First-principles data

| Compound | Symmetry | Case | Method | Result | experimental value |
|---|---|---|---|---|---|
| Sn2CuPd | P-3m1, trigonal | - | PBEsol | electrical resistivity of a square nanowire 8 nm wide at room temperature 18.7 μΩ-cm | - |
| CuAg4I4Br | I-4, tetragonal | - | DD-r2SCANH with spin-orbit coupling | computed band gap 2.78 eV | - |
| TiTa2B4 | Immm | - | PBEsol | ρ(300 K) 8.8 μΩ-cm | - |
| double perovskite In2MnNiO6 | - | - | r2SCAN+U | formation energy from the elements -1.75 eV atom⁻¹ | - |
| Bi5Ac3Li | P63/mcm, hexagonal | - | r2SCAN+rVV10 | V/N 32.4 Å³/atom | - |
| NaMgSc(CN2)F4 | Pnma | - | r2SCAN | computed band gap 4.18 eV | - |
| HgZn3O4 | P21 | - | r2SCAN+rVV10 | formation energy from the elements -1.31 eV atom⁻¹ | - |
| AlGaPt | P4/nmm, tetragonal | - | r2SCAN, from the optical spectrum | plasma frequency ω_p of the free electrons 7.60 eV | - |
| Bi2K | Fd-3m, cubic | - | PBEsol | ρ(300 K) 26.9 μΩ-cm | - |
| SnCaSr | P4/nmm, tetragonal | - | r2SCAN+rVV10 | V/N 35.6 Å³/atom | SnCaSr (Pnma): volume = 35.12 Å³/atom (diffraction) |
| NbK2OBr4 | P4mm, tetragonal | - | r2SCAN+rVV10 | formation energy from the elements -1.87 eV atom⁻¹ | - |
| TaO2 | P21/c, monoclinic | - | r2SCAN+rVV10 | net spin moment 0.00 μ_B/atom | - |
| AlMg2LiNa4F12 | P-1, triclinic | - | r2SCAN | V/N 10.8 Å³/atom | - |
| Li3SiB3O8 | P2, monoclinic | - | r2SCAN | V/N 8.2 Å³/atom | - |
| defect chalcopyrite In2ZnTe4 | - | - | r2SCAN+rVV10 | electron effective mass m* 0.16 mₑ | - |
| In4Mg3Ca | P4/mmm, tetragonal | wavelength: 633, thickness: 10 | PBEsol | minimum plasma energy over polarizations 6.33 eV; reflectance at 633 nm 78 %; Q_LSP (−ε′/ε″) at 633 nm 1.30; lightness index L* 90; a* value 0.00; CIE b* 1 | - |